Calculated properties

crystal	symmetry	system	expt.	method	remark	highest Γ-point phonon frequency [cm⁻¹]
Ga2Al5As2Sb5	R3m	+2.4% uniaxial strain along [0001]	-	DFT (r2SCAN)	without LO-TO splitting	350
Br₄I₂Rb₂Ti	C2/m	-	-	PET-OMat-S (machine-learned potential)	without LO-TO splitting	249
Li₃S₃SeV	R3m	-	-	hybrid DFT (HSE06)	without LO-TO splitting	531
lead cadmium tin sulfide Pb₃CdSnS₅	R3m	+1% uniaxial strain along [0001], other dimensions held	-	DFT (r2SCAN)	without LO-TO splitting	244
CaHe2SnF6	Fm-3m	-	-	DFT-PBEsol	without LO-TO splitting	605
L12 Pt₃Sn	Pm-3m	-	-	rev-vdW-DF2	without LO-TO splitting	166
Cu2O	Pn-3m	+1.5% shear strain between [110] and [001]	unstrained Cu2O (cuprite, Pn-3m): highest zone-centre phonon = 605 cm⁻¹ (single crystal, infrared reflectance with Kramers-Kronig transformation)	PET-OMat-S+D3(BJ) (machine-learned potential)	without LO-TO splitting	661
zirconium telluride ZrTe₂	R-3m	-	-	DFT (LDA)	without LO-TO splitting	218
Al₃AsInSb₃	Cm	+2% biaxial strain in the (001) plane	-	DFT (r2SCAN)	without LO-TO splitting	329
BHfNaO₄	I-4	-	-	DFT (r2SCAN)	without LO-TO splitting	946
Ca-Cu-Zn compound CaCuZn₂	R3m	-	-	PET-MAD-S 1.6 (machine-learned potential)	without LO-TO splitting	220
V-Cu compound V₃Cu₂	I4/mmm	at 6 GPa	-	DFT (r2SCAN)	without LO-TO splitting	330
Al₃AsPSb	Imm2	-	-	PET-OMat-S (machine-learned potential)	without LO-TO splitting	392
strontium calcium silver phosphide SrCaAgP	F-43m	-	-	DFT-PBEsol	without LO-TO splitting	163
Rh2CdHg3	Cmmm	-1.5% uniaxial strain along [010]	-	PET-OMat-S (machine-learned potential)	without LO-TO splitting	154
Ca-La-Ir-Ru compound Ca₄La₄IrRu	I4/mmm	-1% biaxial strain in the (001) plane	-	DFT (r2SCAN)	without LO-TO splitting	208
palladium zinc fluoride PdZnF₆	R-3	-	-	DFT-PBEsol	without LO-TO splitting	570
W2Ru2CN	Imm2	-	-	PET-OMAD-S (machine-learned potential)	without LO-TO splitting	666
barium palladium antimonide BaPdSb	P-6m2	-	-	DFT-PBEsol	without LO-TO splitting	188
Hg₄SSe₂Te	P-4m2	on the lattice of Cd4SSe2Te	-	PET-MAD-S 1.6 (machine-learned potential)	without LO-TO splitting	228
Fe-Ni compound Fe₅Ni	P4/mmm	+3% uniaxial strain along [001]	-	PET-OMat-S (machine-learned potential)	not the ground state; without LO-TO splitting	289
Mg2ScTaO6	R3	-0.75% biaxial strain in the (0001) plane	-	DFT-PBEsol	without LO-TO splitting	783
zirconium tantalum nitride ZrTa₂N	P4/nmm	-	-	PET-OMAD-S (machine-learned potential)	without LO-TO splitting	539
zirconium tungsten oxide ZrWO₄	Pc	-	-	DFT (r2SCAN)	without LO-TO splitting	699